We ran RPBE on cuprite (cuprous oxide) and found that its theoretical widest gap near the Fermi level is 0.409 eV and its theoretical gap between filled and empty levels is 0.409 eV. In the lab, it shows a band gap of 2.2 eV (0 K). We ran rigid-ion Morse (force field) on a (010)-oriented surface of orthorhombic Mg4O5Zn [Immm, #71] (6.3 Å thick film) and found that its surface energy is 1.09 J/m². When O-site Br (BrO) (site 2 of 3) in tetragonal SrLaAlO4 (strontium lanthanum aluminate) [I4mm, #107] (1/20 substitution) is calculated with DFT (PBEsol), the substitution energy is 5.10 eV. We ran PBE+D3(BJ) on a (110)-oriented surface of tetragonal Ca2N2Zn [I4/mmm, #139] (10.0 Å thick film) and found that its ionization energy is 3.55 eV. When an isolated sheet of rhombohedral Bi2GeTe4 [R3m, #160] (1L) is calculated with DFT-LDA (remark: doubtful), the ionization energy is 4.85 eV. We ran DFT (PBE) on a (100)-oriented surface of tetragonal NZr2 [P42/mnm, #136] (5.4 Å thick film) (remark: doubtful: it includes the strain energy of another functional's geometry) and found that its surface energy is 2.34 J/m². When a neutral Pb vacancy in rock-salt PbTe [Fm-3m] (32-atom cell) is calculated with DFT-LDA, the theoretical widest gap near the Fermi level is 0.730 eV and the theoretical gap between filled and empty levels is 0.000 eV. When undoped PbTe (rock salt, Fm-3m) is measured, the band gap is 0.32 eV (300 K, earlier experiment). We ran r2SCAN+rVV10 on a (110)-oriented surface of orthorhombic Co2MnNi [Pmm2, #25] (6.1 Å thick film) and found that its density of states within about 0.2 eV of the Fermi level is 0.816 states/eV per atom, its spin polarisation near the Fermi level is -66.74 % and its largest spin moment on one atom is 3.790 μB.